First-principles data

HSE06 run on FeCuS (P4/nmm) finished: volume = 13 Å³ per atom
WC run on Zn2PN3 (Cmc21), +1% uniaxial strain along [100] finished: computed smallest direct gap = 3.387 eV
r2SCAN run on SrAg5 (P6/mmm), (11-20) in-plane biaxial strain of -1.5% finished: lowest optical phonon at the zone centre (negative if imaginary) = 51.09 cm⁻¹
PET-OMat-S (machine-learned potential) run on Hf4N (Pm-3m) finished: formation energy = -0.7 eV per atom
rev-vdW-DF2 run on ZrAu2Ga (Fm-3m) (remark: doubtful) finished: mean Fermi velocity = 7.192 10⁵ m/s
HSE06 run on TiIr7 (Fm-3m), -2% biaxial strain in the (001) plane finished: volume = 14 Å³ per atom
r²SCAN+D3(BJ) run on ordered W0.75Mo0.25STe (P3m1), (0001) in-plane biaxial strain of -1% finished: lowest optical phonon at the zone centre (negative if imaginary) = 15.75 cm⁻¹
PBEsol run on Al6NP4As (P3m1) finished: shear modulus (Hill average) = 37.23 GPa, Young's modulus (Hill average) = 98.20 GPa, elastic constant C11 = 134.4 GPa, elastic constant C12 = 75.34 GPa, elastic constant C13 = 51.76 GPa
r2SCAN run on TaPt (Pmma) finished: density of states within about 0.2 eV of the Fermi level = 0.770 states/eV per atom, mean Fermi velocity = 4.052 10⁵ m/s, shear modulus (Hill average) = 103.6 GPa, Young's modulus (Hill average) = 275.0 GPa, Poisson's ratio (Hill average) = 0.327, longitudinal speed of sound in a polycrystal = 4.579 km/s
PBEsol run on ordered ZnSe0.2S0.6Te0.2 (Cm) finished: formation energy = -0.7 eV per atom
PET-OMat-S (machine-learned potential) run on AlB2-type calcium disilicide finished: formation energy = -0.3 eV per atom [experimental value: CaSi2 (6-layer polytype, R-3m): formation enthalpy = -113.4 kJ/mol, or -0.3918 eV/atom (powder, 298 K, Knudsen effusion mass spectrometry and microbalance)]
PBEsol run on α-ThSi2-type lanthanum digermanide (I41/amd), [001] axis strained uniaxially by +1.5% finished: lowest optical phonon at the zone centre (negative if imaginary) = 56.54 cm⁻¹
r²SCAN+D3(BJ)-ATM run on lithium hexafluorotitanate (P-31m) finished: volume = 10 Å³ per atom [experimental value: Li2TiF6 (P42/mnm): volume = 10.64 Å³/atom (diffraction)]
PBEsol run on RuAl5 (I4/mcm) finished: resistivity at 300 K = 42 μΩ cm
LDA run on ordered GaP0.5Sb0.5 (R3m) finished: volume = 24 Å³ per atom
WC run on Ga4BSb5 (R3m), at the lattice parameters of Al4BSb5 finished: density of states within about 0.2 eV of the Fermi level = 0.038 states/eV per atom
PBEsol run on Cs2AuI (Fm-3m) finished: elastic constant C44 = 6.93 GPa, Poisson's ratio (Hill average) = 0.273, longitudinal speed of sound in a polycrystal = 1.978 km/s, transverse speed of sound in a polycrystal = 1.105 km/s, elastic Debye temperature = 105.7 K
HISS run on La2FeAlO6 (I4/m), (001) in-plane biaxial strain of +1.5% (remark: not the ground state) finished: computed band gap = 4.5 eV
PBEsol run on Cu3BiSe4 (I-42m) finished: density of states within about 0.4 eV of the Fermi level = 0.562 states/eV per atom, shear modulus (Hill average) = 16.58 GPa, Young's modulus (Hill average) = 46.00 GPa, elastic constant C11 = 83.76 GPa, elastic constant C12 = 60.43 GPa, elastic constant C13 = 60.25 GPa
HSE06 run on KLiZrF6 (P312) finished: bulk modulus = 25 GPa
AM05 run on NaCdAs (F-43m) finished: computed band gap = 0.0 eV
r2SCAN run on ordered Ge0.25Sn0.75O2 (C2/m) finished: elastic Debye temperature = 586.8 K
PBEsol0 run on ZrTi2Pt3Si3 (P3m1), (0001) in-plane biaxial strain of -1% finished: computed smallest direct gap = 2.899 eV
r²SCAN+SOC run on Ba2Zn3Si (P-6m2) finished: volume = 28 Å³ per atom